GeSb2Se2Te2 in R3m / MACE-MPA-0 (machine-learned potential) (remark: doubtful: it includes the strain energy of another functional's geometry) / formation enthalpy: -0.2 eV atom⁻¹
KLaO6Ti2 in I-42m / PBE (remark: doubtful) / minimum optical phonon frequency ω_min at the Γ point (imaginary modes negative): -109.6 1/cm
CoO2Pt in R-3m, (11-20) face, 7.1 Å thin film / PBE / workfunction: 4.6 eV
hcp Tc in P63/mmc, (10-10) surface, 9.4 Å film / rev-vdW-DF2 / workfunction: 4.7 eV; vs experiment: Tc (P63/mmc): work function 4.88 eV (polycrystal)
HfSiO4 in F-43m, (110) surface, 11.7 Å film / PBE / average nearest-neighbor distance: 1.679 Å / film thickness t from the outermost nuclear positions: 11.09 Å / min. internuclear distance: 1.553 Å
C4GeSi5 in I-4 / HSE06@PBE / theoretical max. energy gap near E_F: 1.649 eV / theoretical energy gap between occupied and unoccupied states: 1.649 eV
HgS2Zn in P3m1 / PBEsol / elastic Debye temperature θ_D: 226.3 K
Bi2Sb4Se3Te6 in C2/m, two-dimensional structure, layer count 2 / PBE+D3(BJ) / CBM depth below vacuum: 4.4 eV
NbO8Sc2Ta in P2 / MACE-MPA-0 (machine-learned potential) / V/N: 12 A^3/atom
zinc-blende CdTe in F-43m, Zn substituting for Cd, 1 in 16 / LDA / substitutional energy: 0.0 eV
magnesium silicon phosphide in Pna2_1 / LDA (remark: doubtful: it includes the strain energy of another functional's geometry) / formation enthalpy: -0.4 eV atom⁻¹
CoNiSi2 in Pmm2, (110) surface, 6.6 Å film / LDA / electronic DOS in a window of about ±0.2 eV centered on the Fermi energy: 0.630 states/eV per atom / largest on-site spin moment: 0.000 Bohr magnetons
MoN2Nb in P-6m2, (11-20) face, 7.2 Å thin film / PBEsol / surface energy: 2.5 J m-2
S4SnZr in P2/m, two-dimensional structure, layer count 2 / PBE+D3(BJ) / cleaving energy: 0.4 J m-2
Pb2SSe in R-3m, (11-20) face, 8.6 Å thin film / PBE / valence band maximum below the vacuum level: 4.7 eV
Bi2MnTe4 in R-3m, point defect Cl_{Te} (next to 3 Mn), on 1 of 16 sublattice sites / PBE+D3(BJ) / a-axis length: 4.254 Å / c lattice constant: 40.45 Å / average distance from the impurity site to the 3 nearest atoms: 2.754 Å / relative variation of the volume per atom: -0.933 %
As2Cu4Sr in R-3m, point defect Y_{Sr}, on 1 of 4 sublattice sites / PBEsol / electronic DOS in a window of about ±0.4 eV centered on the Fermi energy: 0.225 states/eV per atom
24H-cadmium iodide, two-dimensional structure, layer count 2 / optB88-vdW / harmonic average of the effective mass of holes over crystal directions: 0.694 mₑ
CrCuGe2O6 in R3, point defect Co_{Cr}, on 1 of 4 sublattice sites / LDA+U / net spin magnetic moment per cell: 13 Bohr magnetons / largest on-site spin moment: 2.980 Bohr magnetons
BiSbSeTe2, neutral point defect Va_{Te} (next to 2 Bi and 1 Sb) in a sheet, 20-atom supercell / PBE (remark: doubtful) / CBM depth below vacuum: 4.3 eV
sodium thioarsenate in P-42_1c / PBEsol / elastic stiffness c33: 42.78 GPa / elastic stiffness c44: 3.68 GPa / largest normal-mode wavenumber at the simulation cell's Brillouin-zone center: 412.7 1/cm / polycrystalline Poisson's ratio ν (Hill average): 0.355 / polycrystalline P-wave velocity: 3.711 km/s / isotropic aggregate V_S: 1.760 km/s
Al2As3Ga in Imm2, (0 1 0) face, 12.2 Å thin film / PBE / valence band maximum below the vacuum level: 5.2 eV
AlBP2 in R3m / PBEsol / a-axis length: 3.507 Å / c lattice constant: 17.87 Å / ρ_calc: 2.610 g/cm³ / average nearest-neighbor distance: 2.078 Å / min. internuclear distance: 1.966 Å
CrMo3N4 in P-6m2, point defect Mn_{Cr}, on 1 of 4 sublattice sites / HSE06 / largest on-site spin moment: 3.426 Bohr magnetons
HgS4Zn3 in Cm, (0 1 0) face, 7.9 Å thin film / PBE / valence band maximum below the vacuum level: 6.1 eV
Heusler Co2GaMn in Fm-3m, (1 1 0) face, 4.0 Å thin film / PBE / net magnetization: 1.6 μ_B/atom
Co3NiSi4 in P21, (001) surface, 8.9 Å film / r²SCAN / electronic DOS in a window of about ±0.2 eV centered on the Fermi energy: 0.477 states/eV per atom
AlMn8Zr3 in P3m1 / SevenNet-0 (machine-learned potential) / formation enthalpy: -0.2 eV atom⁻¹
zirconium titanate in Cmmm / LDA+U / theoretical E_g: 2.4 eV; vs experiment: ZrTiO4 (alloy, Pbcn): band gap 3.65 eV (diffuse reflectance at room temperature)
anti-NiAs-type niobium nitride / LDA / electronic DOS in a window of about ±0.4 eV centered on the Fermi energy: 0.209 states/eV per atom
MgZnSSe in P3m1, Sb substituting for S (next to 4 Zn), 1 in 12 / LDA (remark: doubtful: the moment doesn't fit the electron count, so bands are partly filled on this k-mesh) / net spin magnetic moment per cell: 0.556 Bohr magnetons / largest on-site spin moment: 0.125 Bohr magnetons
buetschliite (C2CaK2O6) / mBJ / theoretical max. energy gap near E_F: 6.717 eV / theoretical energy gap between occupied and unoccupied states: 6.717 eV